DFT results

According to r2SCAN, EuRe2 in P63/mmc has a B0 of 186 GPa.

At the r2SCAN level, manganese(III) oxide (Mn₂O₃) in Immm, no. 71 shows a B0 of 168 GPa. Experimentally, Mn2O3 (phase not stated) has a bulk modulus of 169.1 GPa.

According to r2SCAN, Er₂Te₄O₁₁ in C2/c, no. 15 has a B0 of 65 GPa.

At the r²SCAN+rVV10 level, Rb₂LiVO₄ in Cmc2₁, no. 36 shows a B0 of 42 GPa.

At the r²SCAN+rVV10 level, tetragonal CsAuBr₃ perovskite shows a B0 of 19 GPa.

According to r2SCAN, Li₆Mg₄O₇ in R3̄m, no. 166 has a B0 of 122 GPa.

At the r2SCAN level, CuScCl₄ in Cmcm, no. 63 shows a B0 of 29 GPa.

At the r2SCAN level, Mn₃Ni₄Al in Im3̄m, no. 229 shows a B0 of 159 GPa.

According to r2SCAN, Ni₃Cd₂In in P6/mmm, no. 191 has a B0 of 110 GPa.

According to r2SCAN, Lu₂InH in I4̄m2, no. 119 has a B0 of 70 GPa.

According to r2SCAN, V₂CH₂ in P3̄m1, no. 164 has a B0 of 227 GPa.

At the r²SCAN+rVV10 level, SrSnF₄ in P4/nmm, no. 129 shows a B0 of 37 GPa.

At the r²SCAN+U level, Ba2FeTaO6 in Fm-3m shows a B0 of 167 GPa.

According to r2SCAN, Be2SiO4 in Imma has a B0 of 244 GPa. Experimentally, Be2SiO4 (R-3) has a bulk modulus of 212.8 GPa (isotropic average of measured elastic constants).

According to r2SCAN, Ho₂Th₂SiSe₃ in P4/mmm, no. 123 has a B0 of 94 GPa.

At the PBE level, YMg₃ in R3̄m, no. 166 shows a B0 of 40 GPa.

According to r²SCAN+rVV10, LiHoSiO4 in Pnma has a B0 of 95 GPa.

According to r2SCAN, Re₂Ni₂Os in Ama2, no. 40 has a B0 of 340 GPa.

According to r2SCAN, LaOs₃B₂ in P6/mmm, no. 191 (non-spin-polarized) has a B0 of 257 GPa.

At the r2SCAN level, Gd₃ZnGa₂Al₃ in P6̄2m, no. 189 shows a B0 of 74 GPa.

At the PBE level, Ni2TiAl in Fm-3m shows a B0 of 165 GPa.

At the PBE level, divanadium hydride (V₂H) in P4/nmm, no. 129 shows a B0 of 186 GPa. As measured, VH0.5 (alloy) has a bulk modulus of 193.5 GPa (298 K, DAC XRD compression).

According to r2SCAN, ScHfB4 in P6/mmm has a B0 of 224 GPa.

At the r2SCAN level, AgCoCl₃ in R3̄c, no. 167 shows a B0 of 55 GPa.